Within MACE-MPA-0 (machine-learned potential), Rh₃Pt₅ (space group No. 166) is found to have a stiffness matrix element C44 of 77.97 GPa, a Poisson's ratio (Hill) of 0.345, a polycrystalline longitudinal elastic wave velocity vl of 4.543 km/s, a transverse acoustic velocity vT in polycrystalline form of 2.211 km/s and a Debye temperature derived from elastic moduli of 299.3 K.

Within SevenNet-l3i5 (machine-learned potential), Zr₄HfC₄N (space group No. 139) is found to have a stiffness matrix element C44 of 131.6 GPa, a Poisson's ratio (Hill) of 0.241, a polycrystalline longitudinal elastic wave velocity vl of 7.385 km/s, a transverse acoustic velocity vT in polycrystalline form of 4.312 km/s and a Debye temperature derived from elastic moduli of 607.1 K.

Pt₃ScGe (space group No. 99) (on the lattice of YPt3Ge) was studied in PBEsol, where its stiffness matrix element C44 equals 13.57 GPa.

Within PBEsol, B1 BeO is found to have a stiffness matrix element C44 of 307.0 GPa and a Poisson's ratio (Hill) of 0.232. As measured, BeO (P63mc) has a Poisson's ratio of 0.26 (ceramic).

Sc₂MgGeO₆ (space group No. 146) was studied in MACE-MPA-0 (machine-learned potential), where its stiffness matrix element C44 equals 84.06 GPa, its Poisson's ratio (Hill) equals 0.266, its polycrystalline longitudinal elastic wave velocity vl equals 7.905 km/s, its transverse acoustic velocity vT in polycrystalline form equals 4.462 km/s and its Debye temperature derived from elastic moduli equals 665.5 K.

PtMn₃ (space group No. 223) was studied in r2SCAN, where its stiffness matrix element C44 equals 34.69 GPa, its largest local magnetic moment (spin contribution) equals 3.823 μ_B, its Poisson's ratio (Hill) equals 0.316, its polycrystalline longitudinal elastic wave velocity vl equals 4.288 km/s, its transverse acoustic velocity vT in polycrystalline form equals 2.225 km/s and its Debye temperature derived from elastic moduli equals 299.4 K. When PtMn3 (Pm-3m) is measured, the ordered moment is 3 μB (for Mn, 77 K, neutron powder diffraction).

Within MACE-MPA-0 (machine-learned potential), Au₆PtIn (space group No. 139) is found to have a stiffness matrix element C44 of 23.39 GPa, a Poisson's ratio (Hill) of 0.427, a polycrystalline longitudinal elastic wave velocity vl of 3.060 km/s, a transverse acoustic velocity vT in polycrystalline form of 1.090 km/s and a Debye temperature derived from elastic moduli of 140.3 K.

Within PBEsol, Al₃Rh₃PtCo (space group No. 99) is found to have a stiffness matrix element C44 of 127.5 GPa, a Poisson's ratio (Hill) of 0.291, a polycrystalline longitudinal elastic wave velocity vl of 5.943 km/s, a transverse acoustic velocity vT in polycrystalline form of 3.225 km/s and a Debye temperature derived from elastic moduli of 455.8 K.